{"formula": "LiInW2O8", "sg": "C2/c, #15", "xc": "DD-r2SCANH with spin-orbit coupling", "calculated band gap [eV]": 5.49}
{"formula": "SiS2", "sg": "P2_1/c, #14", "xc": "r2SCAN+rVV10", "volume [Å³ per atom]": 22.8, "experimental value": "SiS2 (I-42d): volume = 21.34 Å³/atom (diffraction)"}
{"formula": "LiAlTe2", "sg": "I-42d", "xc": "r2SCAN+rVV10", "lowest optical vibration at Γ [cm⁻¹]": 53, "highest vibration at Γ, with the longitudinal shift [cm⁻¹]": 359, "mean frequency of the polar vibrations [cm⁻¹]": 236}
{"formula": "ErFe2Co2B", "sg": "Cmm2, #35", "xc": "r2SCAN", "density [g/cm³]": 8.91, "energy above competing phases [meV/atom]": 107, "states at Fermi level [per eV per atom]": 0.37}
{"formula": "RuTeSe", "sg": "P213", "xc": "HSE06", "calculated least direct gap [eV]": 1.33}
{"formula": "Ba3Lu4O9", "sg": "R3, #146", "xc": "an optimally tuned hybrid with spin-orbit coupling", "calculated band gap [eV]": 5.71, "experimental value": "band gap = 5.64 eV (powder, diffuse reflectance)"}
{"formula": "ZnTa2O6", "sg": "Imm2, #44", "xc": "HSE06", "calculated least direct gap [eV]": 4.57, "experimental value": "ZnTa2O6 (Pbcn): band gap = 4.36 eV"}
{"formula": "LiAuS", "sg": "Fddd, #70", "xc": "r2SCAN+rVV10", "shear modulus [GPa]": 13, "Young's modulus [GPa]": 35}
{"formula": "Ni2ZrGe", "sg": "Pnma", "case": "spin-orbit: if heavy", "xc": "r2SCAN", "phonon-limited resistivity at 300 K along the best direction in r2SCAN, with any correction for spin-orbit coupling [μΩ cm]": 44.21, "ratio of the highest to the lowest resistivity by direction in r2SCAN, with any correction for spin-orbit coupling": 1.90, "phonon-limited resistivity at 77 K by Ziman's formula in r2SCAN, with any correction for spin-orbit coupling [μΩ cm]": 9.64, "rise of the phonon-limited resistivity with temperature at 300 K [% per K]": 0.360, "Drude lifetime of the electrons at 300 K in r2SCAN, with any correction for spin-orbit coupling [fs]": 11.3, "plasma energy in r2SCAN, with any correction for spin-orbit coupling [eV]": 2.72}
{"formula": "Li2WS4", "sg": "I-42m, #121", "xc": "vdW-DF-cx", "energy of formation [eV per atom]": -0.83}
{"formula": "rock-salt YAs", "xc": "r2SCAN+rVV10", "volume [Å³ per atom]": 24.4, "experimental value": "volume = 24.21 Å³/atom (diffraction)"}
{"formula": "Cd3TeO6", "sg": "R-3, #148", "xc": "a fit to the RPA's screening (on r2SCAN's bands)", "inverse range of the screening [Å⁻¹]": 1.40}
{"formula": "BaNiO3", "sg": "P6_3cm, #185", "xc": "DD-r2SCANH with spin-orbit coupling", "calculated band gap [eV]": 3.63}
{"formula": "Zr2CS MAX phase", "sg": "P6_3/mmc, #194", "xc": "r2SCAN", "plasma energy in r2SCAN [eV]": 3.27, "resistivity at 300 K of a square wire 8 nm wide in r2SCAN [μΩ cm]": 37.5, "phonon-limited resistivity at 77 K by Ziman's formula in r2SCAN [μΩ cm]": 1.32, "Drude lifetime of the electrons at 300 K in r2SCAN [fs]": 28.5, "rise of the phonon-limited resistivity with temperature at 300 K in r2SCAN [% per K]": 0.435, "ratio of the highest to the lowest resistivity by direction in r2SCAN": 2.02}
{"formula": "Fe7Ni2", "sg": "Fmmm, #69", "xc": "r2SCAN", "density [g/cm³]": 8.11, "energy above competing phases [meV/atom]": 16, "cohesive energy [eV/atom]": 4.71, "states at Fermi level [per eV per atom]": 0.70}
{"formula": "Cu4GeO4", "sg": "P4_2/n, #86", "xc": "r2SCAN", "bulk modulus [GPa]": 87}